Computed values

crystal	space group	case	method	remark	theoretical smallest direct gap [eV]	experiment
BaSrO2	P-6m2	(11-20) surface, 9.1 Å film	DFT-HSE06	-	1.750	-
BaMoSbO6	P312	(11-20) surface, 10.8 Å film	r²SCAN+D3(BJ)-ATM	doubtful: the cells may differ in a second way, such as a distortion that only some of them made, so their differences needn't come from the stated change	2.177	-
PbSnSe2	P4/nmm	(100) surface, 8.7 Å film	HISS	-	1.383	-
Ba2CdZnO2S2	P3m1	-	DFT-PBEsol	-	2.060	-
CsRbAuCl	R3m	(11-20) surface, 7.2 Å film	DFT-HSE06	-	3.136	-
rutile tin dioxide	-	(101) surface, 5.3 Å film	DFT (LDA)	-	0.748	SnO2 (P42/mnm): band gap = 3.7 eV (n-type)
AuSnInSe3	Cmcm	-	DFT-HSE06	-	1.085	-
Ba2MgBi2	Cmc2_1	(110) surface, 14.4 Å film	DFT (LDA)	-	0.599	-
HfZrTiS6	Cm	-	optB88-vdW	-	0.620	-
KYTe2	R-3m	(10-10) surface, 5.1 Å film	DFT-HSE06	-	1.430	-
BaAuSbTe3	P2_1/m	-	HSEsol	-	0.790	-
Ge3SiC	Cm	(010) surface, 3.7 Å film	DFT-HSE06	-	1.348	-
BiInS3	Pnma	(001) surface, 19.5 Å film	WC	-	1.718	BiInS3 (Pnma): band gap = 1.3 eV (film, 500 nm, optical absorption)
LiSeAsS	Cm	-	DFT-HSE06	-	0.798	-
KTaN2	I-42d	(110) surface, 8.2 Å film	sX-LDA	-	1.457	bulk KTaN2 (Pbca): band gap = 2.5 eV (powder, diffuse reflectance)
Ag2HgSiSe3Te	Cm	(010) surface, 4.2 Å film	DFT-HSE06	-	2.597	-
SnPt3S2Se6	Pm	two-dimensional crystal, 2 layers	HSE06+D3	-	1.614	-
Al2BPAs2	P3m1	(11-20) surface, 7.5 Å film	DFT-HSE06	-	1.432	-
Sc4TiN4	I4/m	(100) surface, 3.5 Å film	HISS	doubtful	0.776	-
Ga6P2As3Sb	Cm	-	DFT-HSE06	-	1.106	-
ZnSnPSb	Cc	-	DFT-r2SCAN	-	0.536	-
half-Heusler VRuSb	-	(110) surface, 12.7 Å film	DFT-r2SCAN	-	0.316	-
Rb2GeClBr3	Immm	(100) surface, 7.8 Å film	DFT-PBEsol	-	1.425	-
Cs5HF4	I4/m	(110) surface, 20.1 Å film	r²SCAN+D3(BJ)-ATM+SOC	doubtful	3.415	-